{"formula": "monoclinic InCdLiSe3", "sg": "Cm", "xc": "r2SCAN+rVV10", "energy of formation [eV/atom]": -0.92}
{"formula": "tetragonal Nb5MgO8", "sg": "P4/m", "xc": "r2SCAN meta-GGA", "states at the Fermi level per eV per atom of its element (Nb 4d)": 0.28, "states at the Fermi level per eV per atom of its element (O 2p)": 0.035}
{"formula": "trigonal Ga2Au2YSr", "sg": "P-3m1", "xc": "r2SCAN meta-GGA", "plasma frequency [eV]": 4.14, "rms Fermi velocity [×10⁵ m/s]": 5.71, "resistivity times mean free path [×10⁻¹⁶ Ω m²]": 17.3, "lowest plasma frequency [eV]": 3.33, "highest plasma frequency [eV]": 4.49, "resistivity times mean free path along best axis [×10⁻¹⁶ Ω m²]": 15.7}
{"formula": "trigonal UGaKBr6", "sg": "P-31c", "xc": "r2SCAN+U", "net moment [μB/atom]": 0.22}
{"formula": "orthorhombic ZnCdPbO4", "sg": "Imma", "xc": "r2SCAN meta-GGA", "mean electron mass [m_e]": 0.19}
{"formula": "monoclinic AlCl3 (aluminum trichloride)", "sg": "C2/m", "measured": "refractive index 1.56 (at 589 nm)", "xc": "r2SCAN+rVV10 shifted to the HSE06 gap", "refractive index at 589 nm (perpendicular to the ab plane)": 1.78, "refractive index at 589 nm (along a)": 1.81, "refractive index at 589 nm (along b)": 1.81}
{"formula": "monoclinic InAu2Sr2", "sg": "C2/c", "xc": "r2SCAN meta-GGA", "interband ε2 (3 eV)": 4.4, "interband ε2 (5 eV)": 5.1}
{"formula": "tetragonal GaNiLaN", "sg": "P4/nmm", "xc": "r2SCAN meta-GGA", "resistivity times mean free path along worst axis [×10⁻¹⁶ Ω m²]": 24.0}
{"formula": "monoclinic Sn7Pd4La3", "sg": "C2/m", "xc": "r2SCAN meta-GGA", "mean Bader basin volume (La) [Å³]": 23.0, "mean Bader basin volume (Pd) [Å³]": 22.8, "mean Bader basin volume (Sn) [Å³]": 24.5}
{"formula": "zavaritskite (bismuth oxide fluoride)", "sg": "P4/nmm", "measured": "band gap 3.64 eV (optical gap)", "xc": "HSE06 hybrid DFT", "theoretical band gap [eV]": 4.51}
{"formula": "CsK2NpCl6", "sg": "P21/c", "xc": "r2SCAN+U", "field gradient Vzz (Cs) [×10²¹ V/m²]": 2.88, "field gradient's asymmetry (Cs)": 0.22, "quadrupole coupling size (Cs) [MHz]": 0.239, "highest NQR line (Cs) [MHz]": 0.051, "field gradient Vzz (K) [×10²¹ V/m²]": 1.22, "field gradient's asymmetry (K)": 0.99}
{"formula": "tetragonal InPt6W", "sg": "P4/mmm", "xc": "r2SCAN meta-GGA", "remark": "metallic, and in good metals electrons carry most of the heat", "bulk over shear modulus": 2.84, "longitudinal sound speed [km/s]": 4.32, "transverse sound speed [km/s]": 2.11, "mean sound speed [km/s]": 2.37, "Debye temperature [K]": 282, "minimum lattice thermal conductivity [W/(m K)]": 0.76}
{"formula": "Tl2GeOS2", "sg": "P-1", "xc": "r2SCAN+rVV10", "energy of formation [eV/atom]": -0.79}
{"formula": "rhombohedral MnSrF6", "sg": "R-3m", "xc": "GW (G0W0@r2SCAN)", "theoretical least direct gap [eV]": 6.48, "theoretical band gap with spin-orbit coupling [eV]": 6.45, "distance between the two spins' valence tops [eV]": 0.72, "distance between the two spins' conduction bottoms [eV]": 0.05, "quasiparticle weight at valence top": 0.74, "quasiparticle weight at conduction bottom": 0.76}
{"formula": "orthorhombic In2IrRh", "sg": "Pmmm", "xc": "r2SCAN meta-GGA", "interband ε2 (3 eV)": 11, "interband ε2 (5 eV)": 6.7}
{"formula": "monoclinic Ba3Cs2I8", "sg": "C2/m", "xc": "r2SCAN+rVV10", "volume [Å³/atom]": 58.8}